DFT results

orthorhombic AlInGa₄N₆ (Cmm2)
functional: HSE06@PBE
calculated band gap Eg: 1.7 eV

rocksalt zinc monoxide (Fm3̄m), (0 0 1)-oriented surface, 8.5 Å thick film
functional: LDA (VWN)
calculated band gap Eg: 0.8 eV
lab value: bulk ZnO (P63mc): band gap = 3.2 eV (bulk)

vacancy-ordered double perovskite cesium hexachlorotellurate(IV), (1 1 1)-oriented surface, 6.0 Å thick film
functional: HSE06@PBE
calculated band gap Eg: 3.6 eV
lab value: bulk Cs2TeCl6 (Fm-3m): optical gap = 2.51 eV (powder, optical absorption edge)

MgZnO₂, thin (110)-oriented layer, thickness ≈ 8 Å, indexed as {100} in the underlying cubic cell, Ge substituted for the outermost Zn
functional: DFT (LDA)
calculated band gap Eg: 2.0 eV

hexagonal NbSSe (P6₃mc), two-dimensional structure, 3L
functional: SCAN
calculated band gap Eg: 0.0 eV

monoclinic Hf₂AsO₂Br (P2₁)
functional: PBEsol0
calculated band gap Eg: 2.6 eV

zinc-blende GaN (F-43m), (110) surface, 4.8 Å film
functional: HSE06@PBE
calculated band gap Eg: 2.4 eV
lab value: bulk GaN (sphalerite, F-43m): band gap = 3.27 eV

Cd2ZnSSe2 (Cm)
functional: RPBE
calculated band gap Eg: 1.0 eV

titanium(III) nitride, thin (110)-oriented layer, ~9 Å thick, outermost Ti replaced by Ta
functional: DFT-PBEsol
calculated band gap Eg: 0.0 eV

rhombohedral GaScAl₂O₆ (R3)
functional: PBE0
calculated band gap Eg: 7.0 eV

tetragonal RuNiSi₂ (P4/mmm), (1 1 0)-oriented surface, 8.2 Å thick film
functional: DFT-PBE
calculated band gap Eg: 0.0 eV

tetragonal In₂GaAs₃ (I4̄m2), (1 0 0)-oriented surface, 6.3 Å thick film
functional: DFT-HSE06
calculated band gap Eg: 0.8 eV

Cd2AsCl (P3m1)
functional: revPBE+D3(BJ)
calculated band gap Eg: 0.0 eV

monoclinic MnPtS₄ (P2/m)
functional: DFT-r2SCAN
calculated band gap Eg: 0.0 eV

chalcopyrite CuGaSe2 (I-42d)
functional: HSEsol
calculated band gap Eg: 1.0 eV
lab value: band gap = 1.7 eV (chalcopyrite)

TaGa2Al, (100) film, about 8 Å thick, with In for the outermost Al
functional: DFT-PBEsol
calculated band gap Eg: 0.0 eV